AlB2-type MnB2: theory against experiment

Volume. Calculations give 8.268 Å³/atom with HSE06 hybrid DFT, 7.37 Å³/atom with AM05, 8.26 Å³/atom with PBE0, 7.56 Å³/atom with vdW-DF3-opt2, 7.208 Å³/atom with DFT-LDA, 7.7 Å³/atom with MS2, 7.409 Å³/atom with DFT (PBEsol), 7.65 Å³/atom with DFT (PBE), 8.43 Å³/atom with B3LYP, 7.14 Å³/atom with MACE-MPA-0 (a learned potential that was trained on PBE), at its own relaxed structure and not DFT's, 7.76 Å³/atom with r2SCAN+D3, 7.758 Å³/atom with optPBE-vdW, 7.87 Å³/atom with r2SCAN meta-GGA and 7.145 Å³/atom with MACE-MPA-0 (machine-learned potential). In the lab it is 7.92 Å³/atom (diffraction) and 7.93 Å³/atom (diffraction).

Net moment. Calculations give 0 μB/atom with SCAN, 0 μB/atom with optB86b-vdW+SOC, 0 μB/atom with HSE06 hybrid DFT, 0 μB/atom with optB88-vdW, 0 μB/atom with WC, 0 μB/atom with PBEsol+SOC, 0 μB/atom with DFT (PBEsol), 0 μB/atom with DFT (PBE), 0 μB/atom with DFT-LDA, 0 μB/atom with HISS, 0 μB/atom with r2SCAN meta-GGA, 0 μB/atom with MN15-L, 0 μB/atom with OFR2 and 0 μB/atom with optPBE-vdW. Measurements give 0.0633 μB (saturation moment per atom, AlB2 type), 0.0833 μB (saturation moment per atom, AlB2 type, bulk magnetic measurements) and 0.19 μB (saturation moment per atom, per Mn atom, corrected for Mn3B4 impurity).

Band gap. Calculations give 0.00 eV with DFT (PBEsol), 0.00 eV with DFT-LDA, 0.00 eV with SCAN, 0.00 eV with HISS, 0.00 eV with DFT (PBE), 0.00 eV with rSCAN, 0.00 eV with PBEsol+DMFT, 0.00 eV with rev-vdW-DF2, 0.00 eV with MN15-L, 0.00 eV with optPBE-vdW, 0.00 eV with WC, 0.00 eV with r2SCAN meta-GGA, 0.00 eV with MS2 and 0.00 eV with HSE06 hybrid DFT. Experiment gives 0 eV (a metal, no gap).

Bulk modulus. Calculations give 196 GPa with r2SCAN meta-GGA and 201 GPa with r2SCAN+rVV10. Measurements give 169.9 GPa (powder, X-ray diffraction in a diamond anvil cell).

Debye temperature. Calculations give 942 K with DFT (PBEsol), 950 K with DFT-LDA, 818 K with vdW-DF2, 901 K with HSE06 hybrid DFT, 912 K with PBE0, 876 K with r2SCAN0, 901 K with r2SCAN meta-GGA, 895 K with rVV10, 941 K with HSE06+D3, 928 K with HSEsol, 905 K with rev-vdW-DF2, 907 K with optB86b-vdW, 908 K with DFT (PBE) and 910 K with vdW-DF3-opt2. In the lab it is 630 K (calorimetric, low-temperature heat capacity).

Lattice constant c. Calculations give 3.07 Å with BLYP, 2.993 Å with optB88-vdW, 3.12 Å with PBE0, 3.172 Å with r2SCAN0, 2.964 Å with rVV10, 2.979 Å with BEEF-vdW, 2.935 Å with vdW-DF3-opt2, 2.88 Å with DFT (PBEsol), 2.839 Å with DFT-LDA, 3.066 Å with HSEsol, 3.126 Å with HSE06 hybrid DFT, 2.949 Å with DFT (PBE), 3.022 Å with r2SCAN meta-GGA and 2.998 Å with r2SCAN+D4. Measurements give 3.037 Å (AlB2 type), 3.038 Å (powder, 300 K, X-ray diffraction) and 3.039 Å.

Lattice constant a. Calculations give 3.04 Å with r2SCAN0, 3.002 Å with BLYP, 3.029 Å with PBE0, 2.985 Å with DFT (PBEsol), 3.005 Å with r2SCAN meta-GGA, 2.993 Å with optB86b-vdW, 3.02 Å with r2SCANh, 2.995 Å with rVV10, 2.999 Å with BEEF-vdW, 3.03 Å with HSE06 hybrid DFT, 2.99 Å with rev-vdW-DF2, 2.999 Å with DFT (PBE), 2.959 Å with DFT-LDA and 2.979 Å with PBE+D3. Measurements give 3.007 Å (AlB2 type), 3.009 Å, 3.005 Å (diffraction) and 3.008 Å (C32).